compound; space group; case; functional; remark; result; experiment
Pa7Fe; Cmcm; -; DFT (PBEsol); -; formation energy from the elements -0.07 eV atom⁻¹; -
MoNiP2; P63/mmc; -; r2SCAN, for the best-conducting or the mean polarisation; above a zero of ε1 at 0.56 eV that is too damped to count; energy of the first plasmon for the polarisation of highest conductivity or averaged over polarisations 21.95 eV; -
tetragonal Li2HgO2; I4/mmm; -; r2SCAN+rVV10; -; "calculated density 7.22 g/cc; energy relative to competing phases 100 meV per atom; E_coh per atom 3.32 eV atom⁻¹"; -
AlB2; P6/mmm; -; PBEsol, harmonic; -; "lowest zone-centre optic phonon wavenumber calculated with PBEsol (negative when imaginary) 298 cm-1; PBEsol maximum zone-center phonon frequency without the nonanalytic term 976 cm-1; lowest phonon frequency at cell-doubling q-points (PBEsol, negative if imaginary) 175 cm-1; PBEsol frequency of the most unstable phonon mode (negative, or 0 if no mode is unstable) 0 cm-1; maximum lattice vibrational frequency at the PBEsol level 1004 cm-1; centroid of the PBEsol phonon density of states 502 cm-1"; highest zone-centre phonon = 980 cm⁻¹ (hexagonal AlB2-type, Raman scattering)
tetragonal CaLaFe4B4; P4/mmm; -; r2SCAN+rVV10; -; "calculated density 5.59 g/cc; energy relative to competing phases 120 meV per atom; E_coh per atom 5.33 eV atom⁻¹; DOS at the Fermi level 0.54 per eV per atom"; -
alpha-quartz silicon(IV) oxide; -; temperature: 300; DFT (r2SCAN); -; "proportion of heat-carrying phonon scattering due to four-phonon interactions in an r2SCAN BTE calculation at 300 K 27 %; phonon MFP at 50% of cumulative κ_L at 300 K from the Boltzmann transport equation with r2SCAN 7.5 nm"; -
rhombohedral Rb3TmU3O12; R-3m; temperature: 300; DFT (r2SCAN); -; "max. principal κ_L (300 K, BTE, r2SCAN) 4.28 W/m-K; κ_L (avg., isotopically pure, 300 K, r2SCAN-BTE) 3.90 W/m-K; proportion of heat-carrying phonon scattering due to four-phonon interactions in an r2SCAN BTE calculation at 300 K 7 %; phonon MFP at 50% of cumulative κ_L at 300 K from the Boltzmann transport equation with r2SCAN 18.7 nm"; -
YMgSn; I4/mmm; -; DFT (r2SCAN); -; "mean absorption cross section per unit volume of a small sphere in water at wavelengths from 700 to 1350 nm 7.1 μm² per μm³; mean absorption cross section per unit volume of a small sphere in water at wavelengths from 400 to 700 nm 14.0 μm² per μm³"; -
tetragonal Ca2RuH4; I4/mmm; -; DFT (r2SCAN); -; total magnetic moment per atom 0.00 μB per atom; -
orthorhombic BiPaO4; Pnna; -; DFT (r2SCAN); -; total magnetic moment per atom 0.00 μB per atom; -
tetragonal SrRuP; P4/nmm; -; phonons alone in r2SCAN, at 300 K; -; electron MFP at 300 K from r²SCAN 10.4 nm; -
orthorhombic HgO (mercury monoxide); Cmcm; -; rev-vdW-DF2; -; "calculated density 10.08 g/cc; energy relative to competing phases 43 meV per atom"; HgO (montroydite, orthorhombic, Pnma): density = 11.1 g/cm³ (277 K)